First-principles data

Calculations on Al2TeSe in R3m with RPBE yield a harmonic mean of the directional hole effective masses of 0.361 m_e. Calculations on SnCaHf2O6 in Amm2 with r²SCAN yield a calculated bandgap energy of 3.7 eV. With PBE, we obtain for Ta5Ge3 in I4/mcm a unit cell dimension a of 6.666 Å, a c of 12.11 Å, a ρ of 13.86 g/cm^3, a mean NN distance of 2.650 Å, a minimum distance from Ge to its nearest neighbors of 2.575 Å and a longest center-to-vertex distance in the Ge coordination polyhedron of 3.027 Å. Experiment gives it a = 6.599, c = 12.01 Å (α). Calculations on MnOTe in Imm2 (biaxial ε_∥ = -1%, (001) plane) with MACE-MPA-0 (machine-learned potential) (remark: doubtful) yield a strain energy of 0.043 meV atom⁻¹ and a direction-averaged in-plane stress σ_ip (positive for tension) of -0.062 GPa. Calculations on rhombohedral GaLaO3 in R-3c (+2.4% equibiaxial strain in (0001), other strain components zero) with PET-MAD-S 1.6+D3(BJ) (machine-learned potential) yield a lowest Γ-point phonon frequency excluding acoustic modes (imaginary reported as negative) of 68.11 cm-1. Calculations on an ultrathin sheet of HfSnS2Se2 (uniaxially strained in-plane by -3%, normal to a shortest lattice vector) with HSE06 yield a calculated bandgap energy of 0.3 eV. Calculations on LiCdSn in P63/mmc with r²SCAN yield an average DOS within approximately ±0.2 eV of the Fermi level of 0.337 states/eV per atom. Calculations on ZnSe in P4/nmm (+1.5% biaxial strain in the (001) plane) with r2SCAN+D3(BJ) yield a strain energy of 2.229 meV atom⁻¹ and a direction-averaged in-plane stress σ_ip (positive for tension) of 1.051 GPa. Calculations on GaAlAsSb in P3m1 (+2% equibiaxial strain in (0001), other strain components zero) with HSE06 yield a calculated minimum vertical band gap of 0.896 eV. Calculations on ZrTi5N6 in C2/m with PBEsol yield a cell volume per atom of 10 Å3/atom. Calculations on Nb4TaN5 in P-6m2 with PBEsol yield a cell volume per atom of 11 Å3/atom. Calculations on TiZrN2 in P4/mmm (at 8 GPa) with PBE yield a lowest Γ-point phonon frequency excluding acoustic modes (imaginary reported as negative) of 225.2 cm-1. With PBE+D3(BJ), we obtain for LiPSe2 in C2/m a structural energy difference relative to the Cc form of 22.86 meV atom⁻¹. With PET-OMAD-S (machine-learned potential), we obtain for CaGa2Se4 in I-4 (remark: without LO-TO splitting) a highest Γ-point phonon frequency of 259 cm-1. With r²SCAN, we obtain for rock-salt SnTe in Fm-3m a cell volume per atom of 32 Å3/atom. In experiments on it, the volume is 31.11 Å³/atom (diffraction). Calculations on WMo2 in Fmmm (+3% uniaxial deformation along [001]) with PBEsol yield an average DOS within approximately ±0.2 eV of the Fermi level of 0.580 states/eV per atom, a ⟨v_F⟩ of 7.257 10⁵ m/s, a strain energy of 13.03 meV atom⁻¹ and a tension-positive uniaxial stress of 9.522 GPa. Calculations on RbYMn2O6 in P-6m2 with PBE yield a total magnetic moment per atom of 0.6 Bohr magnetons per atom. Calculations on HfMoS3Te in P3m1 (biaxial ε_∥ = -1%, (0001) plane) with rev-vdW-DF2 yield a unit cell dimension a of 3.404 Å, a c of 12.56 Å, a ρ of 6.562 g/cm^3, a mean NN distance of 2.532 Å, a minimum distance from Hf to its nearest neighbors of 2.523 Å and a longest center-to-vertex distance in the Hf coordination polyhedron of 2.540 Å. Calculations on Hf2Zr7Co2As4 in P4/mbm with PBE yield a total magnetic moment per atom of 0.0 Bohr magnetons per atom. Calculations on BaSi6N8 in Imm2 (+1% biaxial strain in the (100) plane) with MACE-MPA-0 (machine-learned potential) yield a cell volume per atom of 12 Å3/atom. With RPBE, we obtain for Sc5AlN6 in C2/m (remark: doubtful: it includes the strain energy of another functional's geometry) a formation energy from the elements of -1.5 eV atom⁻¹. Calculations on MgZnNBr in R3m with r2SCAN+rVV10 yield a cell volume per atom of 15 Å3/atom. With PET-OMat-S (machine-learned potential), we obtain for ZnTaNbO6 in P42nm a lowest Γ-point phonon frequency excluding acoustic modes (imaginary reported as negative) of -51.82 cm-1. Calculations on rock-salt TiN in Fm-3m (+3% uniaxial deformation along [001]) with PBE yield a cell volume per atom of 10 Å3/atom. Measurements on unstrained TiN (Fm-3m) find a volume of 9.51 Å³/atom (diffraction). With PBEsol, we obtain for WMo2N3 in C2/m (biaxial ε_∥ = +1%, (001) plane) a unit cell dimension a of 14.87 Å, a cell parameter along the b axis of 2.857 Å, a c of 5.647 Å, a ρ of 11.56 g/cm^3, a mean NN distance of 2.163 Å and a minimum distance from W to its nearest neighbors of 2.156 Å. With PBEsol, we obtain for MnRh in Pm-3m (biaxial ε_∥ = +2%, (001) plane) a total magnetic moment per atom of 2.0 Bohr magnetons per atom. Calculations on Hf2CoPt2Si4 in Imm2 with PBE yield a formation energy from the elements of -0.5 eV atom⁻¹. Calculations on MnRh3B2C2 in P-6m2 (-1.2% uniaxial deformation along [0001]) with LDA yield an average transverse strain of 0.482 %. Calculations on Co2PtNiSi4 in Pm with r²SCAN (remark: doubtful: it includes the strain energy of another functional's geometry) yield a formation energy from the elements of -0.5 eV atom⁻¹. With PW91, we obtain for a sheet of BN (+2.4% biaxial strain in its plane) a CBM depth below vacuum of 1.5 eV. Calculations on rhombohedral BaTiO3 in R3m (biaxial ε_∥ = -3%, (0001) plane) with PBE yield a strain energy of 23.33 meV atom⁻¹ and a direction-averaged in-plane stress σ_ip (positive for tension) of -9.819 GPa. Calculations on MoSi2-type Ti2Zn with PBE yield an elastic constant C13 of 106.7 GPa, an elastic constant C33 of 126.9 GPa, an elastic constant C44 of 113.1 GPa, a direction-averaged Drude plasma frequency of 3.861 eV, a ħω_p,ab of 3.901 eV and a c-axis Drude plasma frequency of 3.778 eV.